First-principles data

Calculations on neutral interstitial oxygen (O_i) in LiNO3 [R-3c] (30-atom cell) with PBE+D3(BJ) yield a computed maximum bandgap in the neighbourhood of the Fermi energy of 2.425 eV and a computed highest occupied to lowest unoccupied eigenvalue gap of 2.425 eV.

Calculations on the δ-FeSe(11-20) surface (5.7 Å film) with GGA-PBE yield an electron work function of 4.85 eV. In experiments on FeSe (P4/nmm), the work function is 5.05 eV (on the (001) face, by laser photoemission, on a cleaved crystal).